magnesium molybdate in P4/nbm / SCAN+rVV10 / volume 10.5 Å³/atom [experiment: MgMoO4 (C2/m): volume 13.23 Å³/atom (293 K, diffraction)]
Co2Cu3Ni2 in R-3m / EAM (force field) / volume 11.4 Å³/atom